When rhombohedral LN [R3c] (-1% biaxial strain in the (10-10) plane) is calculated with PBEsol, the static dielectric constant κ is 39. Measurements on unstrained LiNbO3 (R3c) find a static permittivity of 28 (single crystal, 298 K, component along modulating field). When TaHfVC₃ [P-3m1] (+1.6% uniaxial strain along [0001], other dimensions held) is calculated with rev-vdW-DF2, the density of states within about 0.4 eV of the Fermi energy is 0.354 states/eV per atom. When Sn₂Ag₂Ni₃Cu [Pmm2] is calculated with SevenNet-l3i5 (machine-learned potential), the VRH shear modulus G is 27.98 GPa, the Hill Young's modulus EH is 77.97 GPa, the νH is 0.394, the longitudinal sound velocity vl (polycrystalline) is 4.098 km s⁻¹, the S-wave velocity of the polycrystalline material is 1.717 km s⁻¹ and the ΘD (elastic) is 233.7 K. We ran PBEsol on Zn₅S₃SeTe [Imm2] (-1.5% biaxial strain in the (001) plane, other dimensions held) and found that its effective mass of electrons is 0.13 mₑ. We ran PBEsol on ordered Nb₀.₅Ta₀.₅N [P-6m2] (P-6m2 order with 62% unlike pairs) and found that its cell volume per atom is 11 Å³ per atom. We ran rVV10 on a sheet of WNbS₂Te₂ (-0.5% biaxial strain in its plane) and found that its density of states within about 0.2 eV of the Fermi energy is 0.704 states/eV per atom. We ran PBEsol on GdPd [Cmcm] (-1% uniaxial strain along [010]) and found that its cell volume per atom is 22 Å³ per atom. Experiment gives unstrained GdPd (Cmcm) a volume of 22.41 Å³/atom (diffraction). When alpha-sodium hydroxide (+4.5% biaxial strain in the (001) plane, other dimensions held) is calculated with r2SCAN, the effective mass of electrons is 0.53 mₑ. When ZnLi₃ [Fm-3m] is calculated with MACE-MPA-0 (machine-learned potential), the VRH shear modulus G is 7.87 GPa, the Hill Young's modulus EH is 20.72 GPa, the elastic stiffness c11 is 20.18 GPa, the elastic stiffness c12 is 18.15 GPa, the elastic stiffness c44 is 21.59 GPa and the νH is 0.317. We ran revPBE on SnGe₂SiO₈ [Cmm2] and found that its hole effective mass (harmonic mean over directions) is 1.387 mₑ. We ran PET-OMAD-S (machine-learned potential) on Ta₃HfSi₈ [Amm2] and found that its VRH shear modulus G is 71.96 GPa, its Hill Young's modulus EH is 187.3 GPa, its νH is 0.301, its longitudinal sound velocity vl (polycrystalline) is 5.366 km s⁻¹, its S-wave velocity of the polycrystalline material is 2.862 km s⁻¹ and its ΘD (elastic) is 386.8 K. When BAl₃N₄ [Pm] is calculated with PBE, the calculated direct gap Eg,dir is 4.175 eV. We ran PET-OMat-S+D3(BJ) (machine-learned potential) on FeTeS [Pmn2₁] (+6.75% shear strain between [001] and [100]) and found that its energy difference ΔE with respect to the unstrained lattice is 16.31 meV atom⁻¹ and its τ is 4.787 GPa. We ran PBEsol on CuNiCo [I4mm] (+2% biaxial strain in the (100) plane) and found that its cell volume per atom is 11 Å³ per atom. When Pb₂Ba₃ [P4₃2₁2] is calculated with PBEsol (remark: doubtful: the gap is so narrow that the bands may be inverted), the effective mass of electrons is 0.49 mₑ. When AlGaNP [R3m] is calculated with PET-OMAD-S (machine-learned potential), the compression modulus is 108 GPa. When zinc blende ZnS [F-43m] (+1.6% uniaxial strain along [001]) is calculated with PBEsol, the effective mass of electrons is 0.17 mₑ. In the lab, unstrained ZnS (zincblende, F-43m) shows an electron mass of 0.34 m_e (average mass at zone centre). When Hf₂SrBaO₆ [P4/mmm] (+1.2% uniaxial strain along [110]) is calculated with PBE, the calculated energy band gap is 3.6 eV. When half-Heusler lithium zinc nitride is calculated with LDA, the minimum optical phonon frequency ω_min at the Γ point (imaginary modes negative) is 356.8 1/cm. When RbCl [Fm-3m] (on the lattice of KCl) is calculated with PBE+D3, the one-third of the trace of the high-frequency dielectric tensor is 2.524, the direction-averaged n(0) is 1.589 and the birefringence (ne − no) is 0.000. As measured, unstrained RbCl (Fm-3m) has a refractive index of 1.48 (at 1550 nm). As measured, unstrained RbCl (rock-salt, Fm-3m) has an electronic permittivity of 2.19 (square of optical refractive index). When TiHfPb₂O₆ [P4mm] is calculated with PBEsol, the hole effective mass (harmonic mean over directions) is 0.512 mₑ and the ΔE relative to Amm2 is -9.49 meV atom⁻¹. When silver sulfide bromide (Ag₃SBr) [Fmm2] is calculated with r2SCAN, the density is 6.460 g cm⁻³, the ⟨dNN⟩ is 2.544 Å, the lattice parameter along the a axis is 9.268 Å, the cell parameter along the b axis is 9.763 Å, the c is 9.900 Å and the shortest Ag nearest-neighbor distance is 2.439 Å. When CuW [P4/nmm] is calculated with MS2, the density of states within about 0.2 eV of the Fermi energy is 0.547 states/eV per atom and the avg. Fermi velocity vF is 4.197 10⁵ m/s. When germanium difluoride (GeF₂) [P2₁2₁2₁] (+1% biaxial strain in the (100) plane) is calculated with PBE, the hole effective mass (harmonic mean over directions) is 2.376 mₑ.